Simulation summary

According to HSE06, ScInGa<sub>2</sub>O<sub>6</sub> in R3 ((0001)-plane biaxial strain: +3%) has a calculated E<sub>gap</sub> of 3.64 eV.

At the PBEsol level, Cu<sub>2</sub>NiSn in Amm2 (+2.25% [100] uniaxial strain, lateral dimensions fixed) shows an average nearest-neighbour interatomic distance of 2.573 Å, a shortest Cu nearest-neighbour distance of 2.518 Å and a distance from Cu to its farthest first-shell neighbor of 2.912 Å.

In the lab, MgSiO3 (R-3) shows a density of 3.81 g/cm³ (ilmenite, from X-ray cell) and a = 4.746, c = 13.511 Å (akimotoite (ilmenite type), 298 K, X-ray diffraction). At the PBE level, ilmenite-type MgSiO<sub>3</sub> shows a mass per unit volume of 3.679 g/cc, an average nearest-neighbour interatomic distance of 1.830 Å, a lattice parameter a of 4.783 Å, a lattice parameter c of 13.72 Å and an average distance from the Si site to its 6 nearest neighbors of 1.815 Å.

At the GFN1-xTB (tight binding) level, GeSi<sub>2</sub>N<sub>4</sub> in R3m (-1.2% [1-100] uniaxial strain) shows a ΔE vs. the undeformed cell of 1.689 meV/atom and a uniaxial stress (tension positive) of -4.857 GPa.

According to PBE, Zr2TaNbN4 in P-6m2 has a N(E) within ~0.2 eV of E<sub>F</sub> of 0.394 states/eV per atom, a VRH shear modulus G of 157.8 GPa, a Hill-averaged Young's modulus of 399.0 GPa, an elastic modulus C<sub>11</sub> of 516.9 GPa, an elastic modulus C<sub>12</sub> of 174.6 GPa and an elastic modulus C<sub>13</sub> of 148.8 GPa.

According to PET-MAD-S 1.6 (machine-learned potential), H<sub>2</sub>YGaO<sub>4</sub> in Pm ((001)-plane biaxial strain: -1%) has a ΔE vs. the undeformed cell of 1.186 meV/atom and a mean in-plane stress σ<sub>∥</sub> (positive = tensile) of -2.045 GPa.

At the PBE level, Si2CSn in Pmm2 (remark: without LO-TO splitting) shows a top zone-centre optical mode of 724 cm^-1.

According to rev-vdW-DF2, NbMo₂ReS₈ in P3m1 ((0001) biaxial strain, ε = -1.5%) (remark: doubtful) has a largest local magnetic moment (spin contribution) of 0.152 Bohr magnetons.

At the PBEsol level, Ag9In2Ga in P2/m shows a mass per unit volume of 10.16 g/cc, an average nearest-neighbour interatomic distance of 2.840 Å, a lattice parameter a of 5.792 Å, a b-axis lattice constant of 4.152 Å, a lattice parameter c of 9.063 Å and an interaxial angle β in the conventional cell of 107.8 deg.

According to rSCAN, CuPt-ordered Ga2PAs in R3m has a formation energy from the elements of -0.48 eV atom⁻¹.

At the rSCAN level, Cd<sub>2</sub>MnZnTe<sub>4</sub> in Cm shows a largest local magnetic moment (spin contribution) of 4.264 Bohr magnetons.

According to MACE-MPA-0 (machine-learned potential), RhCo in P-6m2 ((11-20)-plane biaxial strain: +0.5%) has an atomic volume of 13.0 Å^3/atom.

According to PBEsol, Nb3MoS2Se6 in P3m1 (remark: doubtful) has a N(E) within ~0.4 eV of E<sub>F</sub> of 0.541 states/eV per atom.

At the PBEsol level, Ti4CrN5 in I4/m shows an atomic volume of 9.1 Å^3/atom.

According to PBE, ordered LiTa<sub>0.5</sub>Nb<sub>0.5</sub>O<sub>3</sub> in R-3 (under 2.5 GPa pressure) has a volume strain ε<sub>V</sub> of -1.679 %.

Experimentally, HfO2 (P21/c) has a volume of 11.53 Å³/atom (diffraction). According to PBE, anatase HfO<sub>2</sub> has an atomic volume of 14.3 Å^3/atom.

At the PBE+D3 level, Ca4SeTe3 in P-4m2 shows a formation energy from the elements of -1.50 eV atom⁻¹.

At the PBE+D3 level, HgTe in P6<sub>3</sub>/mmc shows a N(E) within ~0.2 eV of E<sub>F</sub> of 0.480 states/eV per atom, an average Fermi velocity of 6.858 10⁵ m/s and a ΔE relative to the WZ phase of 107.5 meV/atom.

When unstrained GaAs (F-43m) is measured, the highest zone-centre phonon is 269.1 cm⁻¹ (polycrystal, 295 K, micro-Raman). At the PBE level, zincblende GaAs ((001) biaxial strain, ε<sub>∥</sub> = -3%, ε<sub>⊥</sub> = 0) (remark: without LO-TO splitting) shows a top zone-centre optical mode of 278 cm^-1.

According to RPBE, MgZn<sub>2</sub>Se<sub>3</sub> in Imm2 has a hole effective mass m<sub>h</sub>* harmonically averaged over directions of 0.345 m_e.

According to PBE+D3(BJ), tetragonal BiOI has a static ε<sub>r</sub> of 43.6.

According to PBE, HfZrS3Se in P3m1 (remark: doubtful: it includes the strain energy of another functional's geometry) has a formation energy from the elements of -1.50 eV atom⁻¹.

At the PET-MAD-S 1.6 (machine-learned potential) level, BaAlSi in P-6m2 shows an atomic volume of 27.7 Å^3/atom.

According to SevenNet-l3i5 (machine-learned potential), MnCoPd<sub>3</sub>Fe<sub>3</sub> in Pmm2 (remark: without LO-TO splitting) has a top zone-centre optical mode of 295 cm^-1.